a hydrogen-like model (on r2SCAN's band mass) predicts that Mg replacing Zr (MgZr) in Pt3 Sb4 Zr3 (I$\bar{4}$3d) (remark: a hydrogen-like estimate) has an acceptor level above the VBM of 0.01 eV and a depth of the defect's deepest level from the nearer band edge of 0.04 eV.
PBEsol predicts that NaRh2O4 (Pnma) has a formation energy per atom of -1.1 eV/atom.
r2SCAN+rVV10 predicts that Ca2 S4 Sn1 (Pnma) has a formation energy per atom of -1.6 eV/atom.
r2SCAN gives Al8 C4 Cd1 Ni4 Ti12 (F$\bar{4}$3m) (no spin) a density of 5.07 g/cc, an E$_{coh}$ per atom of 5.21 eV/atom and a density of states at the Fermi level of 0.68 per eV per atom.
PBEsol gives Sc4Mg3Cu (P4/mmm) a magnetic moment per atom of 0.0 Bohr magnetons per atom.
LDA predicts that Ti10Ge3As3 (P-62m) has a formation energy per atom of -0.9 eV/atom.
r2SCAN+rVV10 predicts that dehydroxylated pyrophyllite (Al$_2$Si$_4$O$_{11}$) (P$\bar{1}$) has a density of 2.62 g/cc, an energy relative to the most stable decomposition products of 56 meV/atom and an E$_{coh}$ per atom of 6.52 eV/atom.
r2SCAN predicts that Ge1 Ni3 (P6$_3$/mmc) has a shear modulus of 73 GPa and an elastic modulus of 197 GPa.
HSE06 predicts that Ga2 Ge1 Te1 (I$\bar{4}$2d) has a magnetic moment per atom of 0.0 Bohr magnetons per atom.
r2SCAN gives the (0001) surface of Hf3Co2Zn3 (P-62m) a surface energy σ of 1.9 J m-2.
r2SCAN+rVV10 predicts that Ba3 Nb2 O7 (I4/mmm) has a density of 6.56 g/cc, an energy relative to the most stable decomposition products of -4 meV/atom, an E$_{coh}$ per atom of 6.49 eV/atom and a density of states at the Fermi level of 0.22 per eV per atom.
r2SCAN gives the (10-15) surface of Zr4GaN2 (P63/mmc) a workfunction of 3.9 eV.
r2SCAN gives LaCu4Al6 (Pbam) a formation energy per atom of -0.3 eV/atom.
r2SCAN gives the neutral O vacancy (VO) in trigonal LaSc$_3$(BO$_3$)$_4$ a vacancy-induced change in total magnetic moment of 0.00 μB.
G₀W₀@r2SCAN predicts that CaAl2O4 (P21/c) (start: r²SCAN) has a minimum direct band gap E$_g$ (G0W0 on r2SCAN) of 7.67 eV and an energy difference between the lowest direct and fundamental quasiparticle gaps (G₀W₀, r²SCAN starting point) of 0.05 eV.
r2SCANh gives β-AgGaO$_2$ a theoretical E$_g$ (direct) of 1.64 eV, a theoretical band gap in the presence of spin-orbit coupling of 1.48 eV, a density of 6.42 g/cc and an energy relative to the most stable decomposition products of 72 meV/atom. Experimentally, AgGaO2 (Pna21) has a band gap of 2.19 eV (powder) and a band gap of 2.18 eV (β, cristobalite structure).